C15 Pt2Tm
functional: HSE06 hybrid DFT
unit-cell parameter a: 7.583 Å
lab value: a = 7.556 Å (MgCu2 type (C15))

perovskite ZnKF3
functional: r2SCAN+D4
unit-cell parameter a: 4.038 Å
lab value: a = 4.055 Å

B33 PtHf
functional: r2SCAN0
unit-cell parameter a: 3.327 Å
unit-cell parameter b: 10.348 Å
cell length c: 4.292 Å

SnAu2K2S4 in P-1, No. 2
functional: PBE+D3
unit-cell parameter a: 7.208 Å
unit-cell parameter b: 8.146 Å
cell length c: 9.131 Å
unit-cell parameter α: 71.99 deg
interaxial angle β: 82.54 deg
unit-cell parameter γ: 69.25 deg

RbClO3 in R3m, No. 160
functional: revTPSS
unit-cell parameter a: 6.041 Å
cell length c: 9.231 Å
lab value: a = 6.089, c = 8.174 Å

alpha-SnO in P4/nmm
functional: DFT (PBEsol)
unit-cell parameter a: 3.805 Å
cell length c: 4.749 Å
lab value: a = 3.804, c = 4.826 Å (tetragonal PbO (B10) type)

CuLa3GeSe7 in P63, No. 173
functional: r2SCAN+D3
unit-cell parameter a: 10.709 Å
cell length c: 6.148 Å
lab value: a = 10.725 Å (hexagonal)

CrYO4 in I41/amd, No. 141
functional: RPBE
unit-cell parameter a: 7.256 Å
cell length c: 6.317 Å
lab value: a = 7.089, c = 6.281 Å (zircon, 300 K, powder XRD)

CuBa2TeO6 in C2/m, No. 12
functional: rVV10
unit-cell parameter a: 10.501 Å
unit-cell parameter b: 5.767 Å
cell length c: 10.278 Å
interaxial angle β: 106.85 deg

pyrochlore Ti2Y2O7
functional: DFT (PBEsol)
unit-cell parameter a: 10.047 Å
lab value: a = 10.097 Å (303 K, powder XRD)

CsCl-type CsBr in Pm-3m
functional: B3LYP
unit-cell parameter a: 4.455 Å
lab value: a = 4.296 Å (CsCl type)

frankdicksonite (BaF2)
functional: vdW-DF3-opt2
unit-cell parameter a: 6.175 Å
lab value: a = 6.2 Å (cF12)

tetragonal SrC2
functional: BLYP
unit-cell parameter a: 4.194 Å
cell length c: 6.846 Å
lab value: a = 4.11, c = 6.68 Å (tetragonal)

matlockite-type SrClF in P4/nmm, No. 129
functional: r2SCAN+D3
unit-cell parameter a: 4.104 Å
cell length c: 6.944 Å
lab value: a = 4.129 Å (PbFCl type)

iridarsenite (IrAs2)
functional: HSEsol
unit-cell parameter a: 6.013 Å
unit-cell parameter b: 6.035 Å
cell length c: 6.122 Å
interaxial angle β: 113.17 deg
lab value: a = 6.055, b = 6.072, c = 6.159 Å (powder, on the paper's own axes)

ZnEu2Ge2OS6 in P-421m, No. 113
functional: DFT (PBEsol)
unit-cell parameter a: 9.260 Å
cell length c: 6.037 Å
lab value: a = 9.397, c = 6.159 Å (powder XRD)